Computed values

SrPd2Sn2 (space group P4/nmm) was studied in r²SCAN, where its theoretical electronic band gap equals 0.00 eV.

Within r²SCAN, Sb2AgTe4 (space group P3m1) (remark: doubtful: it includes the strain energy of another functional's geometry) is found to have an E_f of 0.06 eV per atom.

Within PBEsol, Au2InSb (space group Pm) is found to have a density of states N(E) averaged over approximately EF ± 0.4 eV of 0.392 states/eV per atom.

Zn2Ga3AlIn2 (space group Immm) was studied in SevenNet-l3i5 (machine-learned potential), where its E_f equals 0.09 eV per atom.

Within r²SCAN+rVV10, tetradymite-type Sb2SeTe2 is found to have a theoretical electronic band gap of 0.15 eV. As measured, it has a band gap of 0.34 eV (296 K, optical transmission).

Within HSE06, Na3TeF (space group Pm-3m) (+1% isotropic strain within the (001) plane) is found to have a theoretical electronic band gap of 2.99 eV.

PtPdSi2 (space group P4/mmm) was studied in PBEsol+DMFT, where its theoretical electronic band gap equals 0.00 eV.

Within PBEsol+SOC, WNb2MoAs4 (space group Pmm2) is found to have a density of states N(E) averaged over approximately EF ± 0.2 eV of 0.469 states/eV per atom.

Within rVV10, C24H16F4I2N2 (space group P-1) ([010] axis strained by +2.4%, remaining dimensions unchanged) is found to have an E(ε) − E(0) of 0.310 meV atom⁻¹ and a uniaxial stress (+ tensile, − compressive) of 0.353 GPa.

chrome carbide (space group P4/mbm) was studied in OFR2, where its atomic volume equals 8.4 Å3/atom. In experiments on Cr3C2 (Pnma), the volume is 8.98 Å³/atom (diffraction).

Within rev-vdW-DF2, lead carbonate (space group Pmmn) (under 2 GPa pressure) is found to have an electron effective mass m* of 1.45 m_e.

Within Stillinger-Weber (force field), HgZn4SSe4 (space group R3m) is found to have an elastic stiffness c44 of 25.15 GPa, a ν_VRH of 0.323, a longitudinal acoustic velocity (polycrystalline average) of 4.163 km s⁻¹, an aggregate shear-wave velocity VS of 2.130 km s⁻¹ and a Debye temperature from elastic wave velocities of 249.2 K.

Within r²SCAN, Ta2CrZn (space group P4/mmm) is found to have an elastic stiffness c13 of 154.2 GPa, an elastic stiffness c33 of 249.0 GPa, an elastic stiffness c44 of 70.42 GPa, a ν_VRH of 0.333, a longitudinal acoustic velocity (polycrystalline average) of 4.781 km s⁻¹ and an aggregate shear-wave velocity VS of 2.395 km s⁻¹.

Sb2B2P3As (space group P3m1) was studied in PET-MAD-S 1.6 (machine-learned potential), where its E_f equals 0.06 eV per atom.

Hf3NbO8 (space group P-4m2) (-1.5% biaxial strain in the (001) plane) was studied in MS2, where its E(ε) − E(0) equals 10.20 meV atom⁻¹ and its mean in-plane normal stress in the tension-positive convention equals -9.679 GPa.

Within HSE06, hexagonal tungsten trioxide (space group P6/mmm) ([1-100], [0001] shear strain component = +3.38%) is found to have a theoretical lowest direct bandgap of 2.501 eV, an E(ε) − E(0) of 3.572 meV atom⁻¹ and a shear stress of 2.270 GPa. In experiments on unstrained WO3 (P21/c), the smallest direct gap is 3.5 eV (direct optical gap, photoelectrochemical).

Ti5NbIr6 (space group Immm) was studied in r²SCAN, where its atomic volume equals 15.0 Å3/atom.

Within HSE06, La4CoNi3O10 (space group P-1) is found to have an E_f of -2.53 eV per atom.

La2NiO4 (space group I4/mmm) was studied in rVV10, where its net magnetic moment μ equals 0.18 μB/atom.

Within HSE06, Sr4SbAsBr2 (space group P21/m) is found to have a theoretical electronic band gap of 1.59 eV.

Within PBEsol, TiSn3S6Se2 (space group C2) (at 1.5 GPa) is found to have a theoretical electronic band gap of 0.00 eV.

Sr2AuAsO6 (space group C2/m) (+1.5% isotropic strain within the (010) plane) was studied in PBEsol, where its theoretical electronic band gap equals 1.66 eV.

Hf4Si2CN (space group P-3m1) was studied in HSE06, where its theoretical electronic band gap equals 0.00 eV.

Within r²SCAN, ZrTa4Mo (space group Amm2) (-3% isotropic strain within the (010) plane) is found to have a first-shell Ta bond distance (max.) of 3.415 Å and a relative change in the (010) interplanar spacing of 3.785 %.